Computed values

compound, space group, case, theory, remark, result, expt.
half-Heusler CoTiSb, -, -, RPBE, -, ΔHf -0.62 eV per atom, -
BaV2O5(SeO3), Pnma, -, BLYP, -, atomic volume 15.8 A^3/atom, "volume 14.02 Å³/atom (296 K, diffraction)"
KNbO3, Pm-3m, -, PBE0, -, orientation-averaged shear modulus G 130 GPa; orientation-averaged Young's modulus 321 GPa; orientation-averaged Poisson's ratio 0.236; elastic constant C11 438 GPa; elastic constant C12 85.7 GPa; elastic constant C13 85.7 GPa, "C11 255 GPa (cubic, high-temperature cubic phase), C12 80 GPa (cubic perovskite)"
Na2IrO3 (sodium iridium oxide), C2/m, -, SCAN, -, net magnetic moment μ 0.17 μB per atom, -
CeB4, P4/mbm, -, RPBE, -, Ce spin magnetic moment ms 0.00 μB, -
B35 FeGe, -, -, HSEsol, -, ΔHf -0.01 eV per atom, -
Fe2P (iron phosphide), P-62m, -, r2SCAN+rVV10, -, ΔHf -0.33 eV per atom, formation enthalpy -160.2 kJ/mol (298 K)
Ag2MoO4 (silver molybdenum oxide), Fd-3m, -, DFT (LDA), without LO-TO splitting, top zone-centre optical mode 842 cm⁻¹, "highest zone-centre phonon 873 cm⁻¹ (powder, micro-Raman)"
antifluorite Rb2O, -, -, MS2, -, lattice parameter a 6.714 angstrom, "a = 6.74 Å (fluorite, X-ray diffraction)"
HgF2 (mercury fluoride), Fm-3m, -, "HSE06, corrected for spin-orbit coupling", -, ΔHf -1.47 eV per atom, "formation enthalpy -422.6 kJ/mol, or -1.46 eV/atom (cubic, 298 K)"
Cu4O3, I41/amd, -, DFT (PBE), -, ΔHf -0.49 eV per atom, -
Ba3Zr2S7 (barium zirconium sulfide), P42/mnm, -, DFT (r2SCAN), -, cohesion energy 5.37 eV per atom, -
nine-layer rhombohedral RuBaO3, -, -, DFT (PBEsol), -, net magnetic moment μ 0.00 μB per atom, "RuBaO3 (3C cubic perovskite, Pm-3m): saturation moment per atom 0.16 μB"
zinc-blende BP, F-43m, -, SCAN, without LO-TO splitting, top zone-centre optical mode 823 cm⁻¹, "highest zone-centre phonon 794 cm⁻¹ (zinc blende, 300 K, Raman scattering)"
CuF (copper fluoride), F-43m, -, DFT (r2SCAN), -, ΔHf -0.92 eV per atom, -
IrS2, Pnma, -, DFT (r2SCAN), -, cohesion energy 4.84 eV per atom, cohesive energy 4.77 eV per atom
K2O2, Cmce, -, DFT (r2SCAN), -, computed VBM–CBM gap 2.95 eV, -
chalcopyrite CdSiAs2, -, -, PBE0, -, computed VBM–CBM gap 2.04 eV, "band gap 1.55 eV (chalcopyrite, at Γ)"
rock-salt NaCl, Fm-3m, -, r2SCAN0, -, zone-center TO phonon frequency 173 cm⁻¹, zone-centre TO phonon 164 cm⁻¹ (cubic)
Ru2VSi, Fm-3m, -, HSEsol, in its own antiferromagnetic order, net magnetic moment μ 0.00 μB per atom, -
Sr2YTaO6, P21/c, -, HSEsol, -, lattice parameter a 5.750 angstrom; unit cell dimension b 5.835 angstrom; c-axis lattice parameter 9.973 angstrom; beta 125.01 degrees, -
K2CuIn3Se6 (potassium copper indium selenide), C2/c, -, DFT (PBEsol), -, lattice parameter a 11.450 angstrom; unit cell dimension b 11.458 angstrom; c-axis lattice parameter 21.323 angstrom; beta 97.94 degrees, -
CsYCdSe3, Cmcm, -, DFT (PBEsol), -, lattice parameter a 4.218 angstrom; unit cell dimension b 15.810 angstrom, "a = 4.239, b = 15.819, c = 11.064 Å (153 K, diffraction, on the paper's own axes)"
monoclinic WO2, -, -, SCAN, -, computed VBM–CBM gap 0.00 eV, -
EuMnO3 (europium manganese oxide), Pnma, -, BEEF-vdW, -, ΔHf -2.42 eV per atom, -
calcite-type MnCO3, -, -, revTPSS, -, computed min. direct gap 2.68 eV, -
Cs3Sb2Br9, P-3m1, -, MS2, -, atomic volume 38.7 A^3/atom, volume 37.80 Å³/atom (diffraction)
perovskite ScSmO3, -, -, optB86b-vdW, -, orientation-averaged shear modulus G 86.3 GPa; orientation-averaged Young's modulus 222 GPa; orientation-averaged Poisson's ratio 0.286; elastic constant C11 302 GPa; elastic constant C12 117 GPa; elastic constant C13 130 GPa, -
PdCoO2 delafossite, -, -, "revTPSS, Reuss's bound, as under hydrostatic pressure", -, K0 218 GPa, "bulk modulus 224 GPa (3-layer polytype, powder, high-pressure XRD to 10 GPa)"
InHf2C MAX phase, -, -, LAK, -, ΔHf -0.73 eV per atom, -
scheelite-type WEuO4, -, -, hybrid DFT (HSE06), -, static εr 9.5, "static permittivity 7.3 (scheelite type, at 450 kHz)"
trigonal Te, -, on the r2SCAN+rVV10 structure, QSGW, -, computed VBM–CBM gap 0.61 eV, band gap 0.33 eV (0 K)